Computed values

Within G0W0 from HSE06, AsSeI [P2<sub>1</sub>/c] (geometry: r2SCAN-rVV10) is found to have a computed band gap of 2.40 eV.
Measurements on Ga3Fe (P42/mnm) find a = 6.263, c = 6.555 Å (tetragonal Ga3Fe type, powder, X-ray diffraction). Within vdW-DF-cx, Ga<sub>3</sub>Fe [P4<sub>2</sub>/mnm] is found to have a lattice constant a of 6.198 Å and a lattice constant c of 6.485 Å.
Fe2CoGa [F-43m] was studied in optB88-vdW, where its spin moment of Fe equals 2.56 μB and its spin moment of Co equals 1.07 μB.
Rh2TiSn [I4/mmm] was studied in BLYP, where its formation energy equals -0.60 eV/atom.
Experimentally, PdCu3 (Pm-3m) has a volume of 12.56 Å³/atom (diffraction). L12 PdCu3 [Pm-3m] was studied in PBE0, where its volume equals 12.8 Å³/atom.
In the lab, TiPbO3 (P4mm) shows a volume of 12.67 Å³/atom (158 K, diffraction). Within PBE0, macedonite (TiPbO<sub>3</sub>) is found to have a volume of 13.5 Å³/atom.
Within PBE, KYTe<sub>2</sub>O<sub>6</sub> [Pnma] is found to have a formation energy of -1.88 eV/atom.
Experimentally, HfPbO3 (Pbam) has a volume of 13.97 Å³/atom (diffraction). Within B3LYP, antiferroelectric orthorhombic HfPbO<sub>3</sub> is found to have a volume of 14.6 Å³/atom.
In the lab, PbVO5SeF (Pbca) shows a volume of 14.46 Å³/atom (293 K, diffraction). Within r²SCAN+D4, PbVO<sub>5</sub>SeF [Pbca] is found to have a volume of 14.4 Å³/atom.
In experiments on Zn (P63/mmc), a = 2.665, c = 4.947 Å (293 K). hexagonal close-packed Zn was studied in r²SCAN-L, where its lattice constant a equals 2.581 Å and its lattice constant c equals 5.277 Å.
Within BLYP, AlSrLiF<sub>6</sub> [P-31c] is found to have an elastic constant C33 of 94.0 GPa, an elastic constant C44 of 38.9 GPa and an elastic constant C66 of 29.8 GPa.
Measurements on HgYCsSe3 (Cmcm) find a band gap of 2.54 eV (orthorhombic, single crystal, (001) face, measured on (001) crystal face). Within r²SCAN+rVV10 with independent particles and HSE06's gap, where absorption reaches 1 per μm, HgYCsSe<sub>3</sub> [Cmcm] (geometry: r2SCAN-rVV10) is found to have a computed optical gap of 2.46 eV.